Within PBEsol, RuFe3C4 (#146) is found to have an atomic volume of 8.8 Å³ per atom.
Within PET-MAD-S 1.6 (machine-learned potential), nickeline (NiAs) (P63/mmc) (at 10 GPa) is found to have an atomic volume of 13.2 Å³ per atom. Measurements on NiAs (P63/mmc) at ambient pressure find a volume of 14.07 Å³/atom (diffraction).
Within PBE, CsAlO2 (#227) is found to have an average electron effective mass of 0.34 mₑ.
Ga4Sb3As (P-43m) (+1% uniaxial strain along [001]) was studied in SevenNet-l3i5 (machine-learned potential), where its strain energy per atom equals 0.341 meV atom⁻¹ and its uniaxial stress (tension positive) equals 0.394 GPa.
Within PBE+U, Na2Cr3SbO8 (R-3m) is found to have a magnetic moment of 0.00 μ_B/atom.
Within PBE, SnO2 (#154) is found to have a bulk modulus of 16 GPa. As measured, SnO2 (cassiterite (rutile structure), P42/mnm) has a bulk modulus of 212.3 GPa (298 K, adiabatic).
zinc-blende ZnSe was studied in LDA (VWN), where its calculated smallest valence-to-conduction band gap at the same k-point equals 1.034 eV. In the lab, it shows a band gap of 2.8 eV (cubic).
Within PBEsol, Mn5Sn3 (#193) is found to have an electronic DOS in a window of about ±0.4 eV centered on the Fermi energy of 0.688 states/eV per atom, a near-E_F spin polarization of -39.09 % and a largest single-site spin moment (m_max) of 3.282 μB.